First-principles data

r²SCAN run on Al3CoTa2 (R-3m) finished: V/N = 14.5 Å³ per atom
GAM run on Al6CaCu (P4/mmm) finished: V/N = 17.8 Å³ per atom
MS1 run on CaZnAgIn (F-43m) finished: V/N = 21.1 Å³ per atom
GGA-PBEsol run on Ir3NiRu2Sc6 (C2/m) (remark: doubtful: it relaxed to a cell whose proportions differ from the given one's by over 8%) finished: V/N = 15.9 Å³ per atom
HSE run on Ag2SeSnTe2 (Cmc2_1) finished: V/N = 31.9 Å³ per atom
r2SCAN+rVV10 run on SO3 (P21/c), +2% biaxial strain in the (010) plane finished: V/N = 13.2 Å³ per atom; vs experiment: unstrained SO3 (P21/c): volume 13.78 Å³/atom (diffraction)
LAK run on VSn (R-3m) finished: V/N = 18.6 Å³ per atom
HSE run on barium metastannate (Imma) finished: V/N = 14.0 Å³ per atom; vs experiment: BaSnO3 (Pm-3m): volume 13.87 Å³/atom (diffraction)